First-principles data

With WC, we obtain for ordered Ta₀.₂₅Nb₀.₇₅Bi (Pmm2) a theoretical bandgap of 0.00 eV. With r²SCAN, we obtain for Ga₃B₂N₅ (I4̄m2) (sheared by +1.5% between the [001] and [110] axes) a directionally averaged hole effective mass (harmonic mean) of 0.516 m₀, an energy relative to the unstrained structure of 1.189 meV atom⁻¹ and a shear stress of 2.798 GPa. With LDA, we obtain for Ru₂FeSi (Fm3̄m) a formation energy of -0.31 eV atom⁻¹. With PBE+D3(BJ), we obtain for In3GaSe4 (Cm) a formation energy of -0.48 eV atom⁻¹. Calculations on ordered In₀.₂₅Ga₀.₂₅Al₀.₅P (R3m) with PBE yield a V/N of 22.2 Å³ per atom. With PBE, we obtain for ordered In₀.₈Ga₀.₂P₀.₂As₀.₈ (I4mm) ((001) in-plane biaxial strain of +0.75%) a V/N of 22.8 Å³ per atom. With LDA, we obtain for zirconium monosilicide (ZrSi) (Cmmm) a V/N of 17.1 Å³ per atom. In experiments on ZrSi (Cmcm), the volume is 17.49 Å³/atom (diffraction). With LDA, we obtain for ScB2N3 (C2/m) (remark: doubtful: the cells may differ in a second way, such as a distortion that only some of them made, so their differences needn't come from the stated change) a theoretical bandgap of 1.37 eV. With SevenNet-l3i5 (machine-learned potential), we obtain for ordered CuGa₀.₅Al₀.₅O₂ (P3̄m1) an arithmetic mean of the Voigt and Reuss shear moduli of 64.07 GPa, a modulus of elasticity (Hill average) of 170.1 GPa, a stiffness matrix element C11 of 239.1 GPa, a stiffness matrix element C12 of 80.39 GPa, a stiffness matrix element C13 of 106.0 GPa and a stiffness matrix element C33 of 508.7 GPa. Calculations on Si₇C₃ (R3m) with PET-OMAD-S (machine-learned potential) yield a lowest Γ-point phonon frequency excluding acoustic modes (imaginary reported as negative) of 99.97 cm-1. With PBEsol, we obtain for ordered Si₀.₅Ge₀.₅ (R3̄m) a lattice parameter along the a axis of 3.932 Å, a unit-cell parameter c of 19.22 Å, a volumetric mass density of 3.898 g cm⁻³, a ⟨d_NN⟩ of 2.377 Å, a shortest Ge–neighbor distance in the first coordination shell of 2.407 Å and a largest Ge–ligand distance in the first coordination shell of 2.463 Å. Calculations on Na₄Au₂CTe (Amm2) (cell parameters taken from Na₄Au₂CSe) with revTPSS yield a theoretical bandgap of 0.00 eV.